Calculations on Pd4Cu3Ga [Cmmm] (Cmmm order with 42% unlike pairs) with r²SCAN (remark: doubtful: it includes the strain energy of another functional's geometry) yield a formation energy of -0.35 eV per atom. With HSE06+D3, we obtain for WSe2 [P-6m2] (at 4 GPa) a computed band-gap energy of 1.65 eV. When WSe2 (P-6m2) is measured, the optical gap is 1.74 eV (film, 1 layer, 12 K, micro-photoluminescence). With RS-DDH, we obtain for GeS2 (germanium(IV) sulfide) [I-42d, #122] (uniaxial [001] strain of +3%, laterally clamped) a computed band-gap energy of 4.15 eV. Experiment gives unstrained GeS2 (phase not stated) a band gap of 3.4 eV. With PET-OMAD-S (machine-learned potential), we obtain for TaAl2C2 [Immm, #71] (remark: without LO-TO splitting) a maximum zone-center phonon frequency (no LO-TO splitting) of 696 cm⁻¹. Calculations on 3R-CuYO2 with HSE06 yield a cell parameter a of 3.522 Å, a unit cell dimension c of 17.12 Å, a ρ of 4.997 g/cm³, an average nearest-neighbor distance of 1.938 Å, a smallest first-neighbour distance of yttrium of 2.278 Å and a longest Y bond length in the first coordination shell of 2.278 Å. Experimentally, CuYO2 (R-3m) has a = 3.533, c = 17.136 Å (delafossite). With HSE06+D3(BJ), we obtain for C8H12O4 [P-1, #2] (at 4 gigapascals) (remark: without LO-TO splitting) a maximum zone-center phonon frequency (no LO-TO splitting) of 3678 cm⁻¹. Calculations on In2Al3P5 [R3m] with SevenNet-l3i5+D3(BJ) (machine-learned potential) yield a K0 of 71 GPa. Calculations on Ca5S4Se [C2/m, #12] with r²SCAN yield a cell volume per atom of 23.8 Å³ per atom.